Computed values

DFT (PBEsol) gives hexagonal Hf3TaN4 (P-6m2) a bulk resistivity at room temperature of 25.2 uOhm cm.
hybrid DFT (HSE06) gives orthorhombic TaAlRu3 (Cmcm) an electronic density of states near the Fermi level (within about 0.2 eV) of 0.230 states/eV per atom.
DFT (PBEsol) gives cubic AlN (F-43m) (+1.5% uniaxial strain along [001]) a calculated minimum vertical band gap of 3.998 eV. Experiment gives AlN (F-43m) a smallest direct gap of 5.93 eV (film, spectroscopic ellipsometry).
MACE-MPA-0 (machine-learned potential) gives BaIn2S2Se2 (Cccm) an incompressibility of 27 GPa.
WC predicts that tetragonal InNi2Si2 (I4/mmm) has an electronic density of states near the Fermi level (within about 0.2 eV) of 0.477 states/eV per atom.
HISS+SOC predicts that rhombohedral KAcTe2 (R-3m) has a mean atomic volume of 41.6 Å³/atom.
PBE0-1/3 gives orthorhombic KInS3 (Cmc21) a calculated band gap Eg of 2.19 eV.
DFT (PBEsol) gives trigonal Ti2CN4 (P-3m1) a hole effective mass (harmonic mean over directions) of 1.042 m_e, a modulus of rigidity (Hill average) of 27.96 GPa, a VRH-averaged elastic modulus E of 79.85 GPa, an elastic modulus C11 of 219.2 GPa and an elastic modulus C12 of 165.2 GPa.
DFT (r2SCAN) predicts that monoclinic In2AlP2As (Cm) has a conduction-band effective mass of 0.10 m_e.
PET-OMAD-S (machine-learned potential) gives orthorhombic AgAlSeTe (I212121) an incompressibility of 51 GPa.
SevenNet-0 (machine-learned potential) predicts that monoclinic TiTaC (P21/m) (remark: without LO-TO splitting) has a top zone-centre optical mode of 658 cm-1.
DFT (PBEsol) predicts that tetragonal Hf3Co2Cu (P4/mmm) has a calculated band gap Eg of 0.00 eV.
DFT (r2SCAN) predicts that ZrNiAl-type LaPdSn (+4.5% uniaxial strain along [11-20]) has a mean ε_trans of -1.265 %.
PET-OMat-S (machine-learned potential) gives rhombohedral BaCN2 (R-3m) (+1% biaxial strain in the (0001) plane) a ΔE vs. the undeformed cell of 0.859 meV/atom and a half-trace of the in-plane stress tensor (compression negative) of 0.686 GPa.
mTASK gives Ga2CS (I-42d) (-1.2% biaxial strain in the (100) plane) a calculated band gap Eg of 2.69 eV.
PET-OMat-S (machine-learned potential) predicts that tetragonal InAl2P2Sb (I-4m2) (at 8 GPa) has a mean atomic volume of 23.0 Å³/atom.
PBEsol+D3(BJ) gives orthorhombic P2S3 (Pnma) a calculated minimum vertical band gap of 0.799 eV.
DFT (r2SCAN) predicts that Cs4SSe (P4/mmm) has a softest optical mode frequency at q = 0 (negative if unstable) of 38.54 cm-1.
DFT (r2SCAN) gives tetragonal ordered Cd0.4Zn0.6Se (I-4m2) a calculated minimum vertical band gap of 1.388 eV.
MVS gives BeO (F-43m) (+1.5% biaxial strain in the (001) plane) a calculated minimum vertical band gap of 8.400 eV. As measured, unstrained BeO (P63mc) has a band gap of 10.59 eV (ground-state structure, not zinc-blende).
DFT-LDA predicts that ScTe (P63/mmc) (at 1.5 GPa) has a mean atomic volume of 23.1 Å³/atom. Measurements on ScTe (P63/mmc) at ambient pressure find a volume of 24.71 Å³/atom (293 K, diffraction).
r²SCAN+D3(BJ) predicts that tetradymite-type Hf2PTe2 (R-3m) (remark: without LO-TO splitting) has a top zone-centre optical mode of 349 cm-1.
DFT (r2SCAN) predicts that Ba3Sr3Se2Te4 (C2) has a formation energy per atom of -2.15 eV atom⁻¹.
DFT (r2SCAN) gives cubic Au3TaTe4 (P-43m) (on the lattice of Ag3TaTe4) a nearest-neighbor distance averaged over all atoms of 2.724 Å and an average nearest-neighbor distance at the 4-coordinate Au site of 2.763 Å.
r²SCAN+D3(BJ) predicts that trigonal MoReS3Se (P3m1) has a mean atomic volume of 18.2 Å³/atom.
DFT (r2SCAN) predicts that triclinic TaNbW2Mo8 (P-1) (remark: without LO-TO splitting) has a top zone-centre optical mode of 279 cm-1.
hybrid DFT (HSE06) gives tetragonal YZrInGa (P4mm) (on the lattice of ScZrInGa) (remark: doubtful) a Fermi velocity averaged over the Fermi surface of 4.240 10⁵ m/s.
hybrid DFT (HSE06) gives Sc4Sb3Se (Pmm2) (remark: without LO-TO splitting) a top zone-centre optical mode of 297 cm-1.
PBEsol+DMFT gives HfTi3N4 (Pmmm) a largest lasting magnetic moment of any d shell in the paramagnetic regime of 0.108 μB, a highest instantaneous on-site magnetic moment of the d electrons of 1.445 μB and a m*/m_band of 1.185.
DFT (r2SCAN) predicts that trigonal LiAlTe2 (P3m1) has a formation energy per atom of -0.71 eV atom⁻¹.
DFT (r2SCAN) predicts that Ti2Pt2GeSi (R3m) has a formation energy per atom of -1.02 eV atom⁻¹.
LC-ωPBE predicts that monoclinic HfZr2PtS8 (C2/m) has a calculated minimum vertical band gap of 5.829 eV.